First-principles data

Compound	Space group	System	Method	Remark	Result	measured
tetragonal CrTiN2	P4/mmm, #123	-	DFT (PBEsol)	-	density of states within about 0.2 eV of the Fermi level 0.394 states/eV per atom; mean Fermi velocity 4.922 10⁵ m/s; largest spin moment on one atom 2.288 μB	-
monoclinic RuNi3GeSi3	Pm, #6	-	r2SCAN meta-GGA	doubtful: it includes the strain energy of another functional's geometry	formation energy -0.44 eV per atom	-
tetragonal Hf4CN2	I-4m2, #119	[110] axis strained uniaxially by -0.75%	WC	-	density of states within about 0.2 eV of the Fermi level 0.569 states/eV per atom	-
orthorhombic HfNb2TiO8	Cmm2, #35	[001] axis strained uniaxially by +3%	DFT-LDA	doubtful	density of states within about 0.4 eV of the Fermi level 0.573 states/eV per atom	-
orthorhombic LaScO3	-	-	DFT (PBE)	-	calculated smallest direct gap 4.105 eV	band gap = 6.0 eV (onset of optical conductivity)
Ga2AlN3	P63mc	-	HSE06 hybrid DFT	-	calculated smallest direct gap 3.840 eV	Ga2AlN3 (alloy, P63mc): band gap = 4.09 eV (film, photoluminescence peak)
orthorhombic ordered Ge0.25Si0.75O2	Immm, #71	-	DFT (PBEsol)	-	longest distance from Si to its first shell of neighbours 1.864 Å	-
tetragonal CdAs2	I4122, #98	(001) in-plane biaxial strain of +1%	CHGNet 0.3.0 (machine-learned potential)	without LO-TO splitting	highest zone-center phonon 188 cm⁻¹	-
cubic TiNbRuAl	F-43m, #216	external pressure of 5 GPa	rev-vdW-DF2	-	density of states within about 0.2 eV of the Fermi level 1.262 states/eV per atom; mean Fermi velocity 2.554 10⁵ m/s	-
tetragonal MgZr2As3Cl	P4/mmm, #123	-	LDA (VWN)	-	density of states within about 0.2 eV of the Fermi level 0.309 states/eV per atom	-
Ta2WCo9	R3m	+0.75% uniaxial strain along [11-20]	PET-OMat-S (machine-learned potential)	-	energy relative to the unstrained cell 0.608 meV/atom; uniaxial stress, positive in tension 2.235 GPa	-
Mo2STe3	Imm2	-0.5% biaxial strain in the (010) plane	r2SCAN+rVV10	-	longest distance from Te to its first shell of neighbours 2.736 Å; strain normal to the (010) plane 0.273 %	-